Compound; Space group; Case; Theory; Result; experiment
CuLi2Sb; F-43m, no. 216; +2% strain applied along the [111] axis; PBEsol; "lowest optical phonon at the zone centre (negative if imaginary) 112.1 cm⁻¹; mean lattice thermal conductivity at 300 K 3.375 W/(m K); lattice thermal conductivity across the c axis at 300 K 3.509 W/(m K); lattice thermal conductivity along the c axis at 300 K 3.107 W/(m K); mean lattice thermal conductivity at 300 K with a single isotope of each element 3.400 W/(m K)"; -
NaO3Br; R3m; -; PBEsol; "lowest optical phonon at the zone centre (negative if imaginary) -56.64 cm⁻¹; mean electronic relative permittivity 3.086; long-wavelength refractive index (mean over directions) 1.757; birefringence (extraordinary less ordinary index) -0.137"; NaO3Br (P213): refractive index 1.611 (powder, at 589 nm, grain immersion in white light)